- Mg2La3YO8 (Amm2): MGGAC (remark: doubtful) reciprocal of the direction-averaged inverse hole effective mass 1.724 m_e
- LaBi2O4Cl (P4/mmm, No. 123), under biaxial strain of -0.5% in the (001) plane: vdW-DF-C09 reciprocal of the direction-averaged inverse hole effective mass 0.996 m_e
- Pb2ZrTiN4 (P4mm, No. 99), lattice parameters set to Ba2ZrTiN4 values: DFT (r2SCAN) reciprocal of the direction-averaged inverse hole effective mass 0.335 m_e
- LiLa2RuO6 (C2/m, No. 12): DFT (r2SCAN) reciprocal of the direction-averaged inverse hole effective mass 2.123 m_e, maximum site-projected spin moment 2.026 μB; vs observed: LiLa2RuO6 (P21/c): ordered moment 2.2 μB (powder, for Ru, neutron diffraction)
- trigonal LiNbO3: DFT (r2SCAN) reciprocal of the direction-averaged inverse hole effective mass 1.813 m_e
- Ce2TiO6 (P-3m1, No. 164): DFT-PBEsol (remark: doubtful) reciprocal of the direction-averaged inverse hole effective mass 0.997 m_e
- C2ClNO (P-1, No. 2): GLLB-SC (remark: doubtful) reciprocal of the direction-averaged inverse hole effective mass 5.816 m_e
- RhTeBr (P3m1, No. 156): DFT (r2SCAN) (remark: doubtful) reciprocal of the direction-averaged inverse hole effective mass 1.531 m_e
- C12H14Cl4N4O2Pt (P-1), at 6 GPa: GLLB-SC (remark: doubtful) reciprocal of the direction-averaged inverse hole effective mass 4.602 m_e
- Sr2Ca2AsBiO (I4mm, No. 107), under biaxial strain of +1.5% in the (110) plane: DFT (r2SCAN) (remark: doubtful) reciprocal of the direction-averaged inverse hole effective mass 0.317 m_e
- C14H12F4At2N2 (P2_1/c, No. 14): r2SCAN+D3(BJ) (remark: doubtful: two programs disagree under rVV10) reciprocal of the direction-averaged inverse hole effective mass 3.687 m_e
- CS14 (R-3m, No. 166), P = 1.5 GPa: mBEEF reciprocal of the direction-averaged inverse hole effective mass 2.577 m_e
- LiLa2FeO6 (R-3, No. 148), -0.75% [0001] uniaxial strain: hybrid DFT (HSE06) (remark: not the ground state) reciprocal of the direction-averaged inverse hole effective mass 1.507 m_e, maximum site-projected spin moment 2.708 μB, strain energy 0.451 meV atom⁻¹, tension-positive uniaxial stress -1.726 GPa
- Li7TaO6 (R3, No. 146), shear strain of +4.5% between the [11-20] and [1-100] directions: DFT-PBEsol reciprocal of the direction-averaged inverse hole effective mass 1.161 m_e, strain energy 2.917 meV atom⁻¹, shear stress 2.249 GPa
- Rb3Cl2Br (P-3m1), on the lattice of K3Cl2Br: PBEsol+D3 reciprocal of the direction-averaged inverse hole effective mass 1.892 m_e
- K2BrI (P4/mmm, No. 123): DFT-PBEsol reciprocal of the direction-averaged inverse hole effective mass 1.062 m_e, Hill shear modulus 7.03 GPa, Hill-averaged Young's modulus 18.03 GPa, c11 22.87 GPa, c12 14.48 GPa
- wurtz-stannite MgCu2SiSe4, +1% [010] uniaxial strain: DFT-PBEsol reciprocal of the direction-averaged inverse hole effective mass 0.379 m_e, strain energy 0.411 meV atom⁻¹, tension-positive uniaxial stress 0.632 GPa
- C6H2B2Cl2O4 (P-1), at 2 GPa: r2SCAN+D3(BJ)-ATM (remark: doubtful) reciprocal of the direction-averaged inverse hole effective mass 1.496 m_e
- C5FeO5 (C2/c, No. 15), P = 4 GPa: rVV10 (remark: doubtful) reciprocal of the direction-averaged inverse hole effective mass 5.140 m_e
- MgCdZnHgTe4 (Pmm2, No. 25), -2% [010] uniaxial strain: mBJ reciprocal of the direction-averaged inverse hole effective mass 0.352 m_e
- CsCu2P (I41/amd), at 2 GPa: hybrid DFT (HSE06) (remark: doubtful) reciprocal of the direction-averaged inverse hole effective mass 0.823 m_e
- rhombohedral BiFeO3 (R3c, No. 161), shear strain of +2.25% between the [1-100] and [0001] directions: DFT (r2SCAN) (remark: doubtful) reciprocal of the direction-averaged inverse hole effective mass 1.336 m_e
- Bi3AlO6 (R3), at 9 GPa: DFT-PBEsol reciprocal of the direction-averaged inverse hole effective mass 1.198 m_e
- KHCl2 (R-3m): TM reciprocal of the direction-averaged inverse hole effective mass 1.915 m_e
- Ca3AsClBr2 (P4/mmm, No. 123): DFT (r2SCAN) reciprocal of the direction-averaged inverse hole effective mass 0.426 m_e
- Hg2Mg3S4Se (I-4m2, No. 119): DFT (r2SCAN) reciprocal of the direction-averaged inverse hole effective mass 0.471 m_e, Hill shear modulus 17.63 GPa, Hill-averaged Young's modulus 47.97 GPa, c11 89.22 GPa, c12 35.17 GPa
- half-Heusler TiPtGe (F-43m), +1.2% shear strain between [001] and [110]: DFT (LDA) reciprocal of the direction-averaged inverse hole effective mass 0.663 m_e
- SrLiTeF (P4/nmm): mBEEF (remark: doubtful) reciprocal of the direction-averaged inverse hole effective mass 0.724 m_e
- bismuthinite (Bi2S3) (Pnma, No. 62), -3% strain along the [001] axis, no transverse cell relaxation: r2SCAN+D3(BJ) reciprocal of the direction-averaged inverse hole effective mass 0.821 m_e, strain energy 5.432 meV atom⁻¹, tension-positive uniaxial stress -2.351 GPa
- Sb4S3Se3, sheet, +2% biaxial strain in its plane: DFT (r2SCAN) reciprocal of the direction-averaged inverse hole effective mass 0.429 m_e, strain energy 3.527 meV atom⁻¹, avg. in-plane σ_2D (tension > 0) 0.769 N/m
- BeCu2F4 (I-42m, No. 121): DFT (r2SCAN) (remark: doubtful) reciprocal of the direction-averaged inverse hole effective mass 4.671 m_e
- FeC4O4 (Ibam, No. 72), lattice parameters set to RuC4O4 values: DFT (LDA) reciprocal of the direction-averaged inverse hole effective mass 2.744 m_e